DFT results

At the r2SCAN level, tetragonal Hf₂MoIn [P4/mmm] shows an electrical resistivity at 300 K of 31 micro-ohm cm.

According to PBEsol, LaTaSi3 [P63/mmc] has an electrical resistivity at 300 K of 46 micro-ohm cm.

At the r2SCAN level, rhombohedral Ba₂CuSi [R3m] shows an electrical resistivity at 300 K of 53 micro-ohm cm.

At the r2SCAN level, CaCo2Ge2 [I4/mmm] shows an electrical resistivity at 300 K of 13 micro-ohm cm.

At the PBEsol level, tetragonal RuO₂ (ruthenia) [P4₂/mnm] shows an electrical resistivity at 300 K of 39 micro-ohm cm. Measurements on it find a resistivity of 40 μΩ cm (298 K).

According to PBEsol, orthorhombic Hf₃TiCN₃ [Pmm2] has an electrical resistivity at 300 K of 17 micro-ohm cm.

According to PBEsol, hexagonal TaSn [P6/mmm] has an electrical resistivity at 300 K of 37 micro-ohm cm.

At the PBEsol level, NiGe [P4/nmm] shows an electrical resistivity at 300 K of 11 micro-ohm cm. Experiment gives NiGe (Pnma) a resistivity of 22 μΩ cm (film, 295 K).